Simulation summary

| crystal | symmetry | case | functional | remark | result | measured |
|---|---|---|---|---|---|---|
| CsInZr2O6 | Immm | (010) surface | r2SCAN+rVV10 | - | γ_surf 0.43 J m-2 | - |
| SmNi2Sn2 | P4/nmm, tetragonal | - | r2SCAN | 4f moments left out | net magnetization 0.00 Bohr magnetons per atom | - |
| BaAu2 (10-12) | P6/mmm, hexagonal | - | r2SCAN | - | workfunction 2.94 eV | - |
| NiInGe | R-3m, rhombohedral | - | r2SCAN | - | average volume per atom 17.2 A^3/atom | - |
| NiCuAl2 | P-3m1, trigonal | - | r2SCAN | - | mass density 5.59 g/cm3; signed distance to the hull of all other phases (positive above) 53 meV/atom; cohesive energy (E_coh) 4.37 eV/atom; density of states at the Fermi level 0.27 per eV per atom | - |
| stibioclaudetite (SbAsO3) | - | - | rev-vdW-DF2 | - | enthalpy of formation -1.35 eV/atom | - |
| Ba5Nb2O10 | C222_1, orthorhombic | - | r2SCAN | - | mass density 5.86 g/cm3; cohesive energy (E_coh) 6.12 eV/atom | - |
| Pb2(BO3)Br | P321, trigonal | - | HSE06 | - | calculated band gap Eg 4.26 eV | band gap 3.33 eV (UV absorption edge) |
| delafossite CuRhO2 | R-3m, rhombohedral | - | r2SCAN | - | enthalpy of formation -0.80 eV/atom | - |
| AlTaO4 | P2/c, monoclinic | - | r2SCAN | - | net magnetization 0.00 Bohr magnetons per atom | - |
| KNaO | P4/nmm, tetragonal | - | r2SCAN+rVV10 | - | enthalpy of formation -1.30 eV/atom | - |
| Cu2AlTeI3 | Cm, monoclinic | - | HSE06+D3 | - | calculated direct band gap 2.54 eV; mass density 5.39 g/cm3; signed distance to the hull of all other phases (positive above) 35 meV/atom | - |
| 10 µm of 4H-BN, doped to 1e16 cm⁻³ | - | - | VASP (mBJ) | an upper limit | common logarithm of the tunnelling current at the onset of breakdown -20 A/cm² | - |
| YIrSb | Pnma, orthorhombic | - | r2SCAN | - | average volume per atom 21.2 A^3/atom | - |
| LiZnAlF6 | P-421m | - | r2SCAN | - | mass density 3.84 g/cm3; signed distance to the hull of all other phases (positive above) 30 meV/atom; cohesive energy (E_coh) 4.59 eV/atom | - |
| LiCN | Pnma, orthorhombic | - | HSE06 | - | calculated direct band gap 6.82 eV | - |
| AlB2-type MgB2 | P6/mmm, hexagonal | - | r2SCAN | - | net magnetization 0.00 Bohr magnetons per atom | - |
| ZrNF | Pnma, orthorhombic | - | r2SCAN+D4 | - | calculated band gap Eg 3.79 eV | - |
| PrAlSi | I4_1md, tetragonal | - | r2SCAN | 4f levels left out | calculated band gap Eg 0.00 eV | - |
| Ba5Ta2Nb2O15 | P-3m1 | ion: Cu, by: interstitial, directions: 1 | r2SCAN (on a learned potential's structures, which DFT didn't relax again where its forces were small, with any size correction from that potential's own relaxations) | - | Cu interstitial migration energy Em 1.52 eV | - |
| NiAs-type ScTe | P63/mmc | - | r2SCAN+rVV10 | - | mass density 5.66 g/cm3; signed distance to the hull of all other phases (positive above) -16 meV/atom; cohesive energy (E_coh) 4.72 eV/atom; density of states at the Fermi level 0.68 per eV per atom | density 5.65 g/cm³ (hexagonal, 298 K) |
| Ge knock-out event in SiC at −2.5% lattice strain | - | - | VASP (LDA) | - | atomic displacement threshold energy (Ed) 30.4 eV; threshold electron beam energy for displacement damage 624 keV; return barrier Eb 0.886 eV; relaxation volume of the defect pair 11.9 Å3 | - |
| monoclinic NbTe2 | - | - | r2SCAN+D4 | - | enthalpy of formation -0.55 eV/atom | - |
| KLiSiF6 | F-43m, cubic | - | r2SCAN+U ΔSCF, scaled to measurement | - | position of the lowest-energy 4f-5d absorption band of Eu(II) 4.03 eV; 5d → 4f emission energy Eem of Eu²⁺ 3.59 eV | - |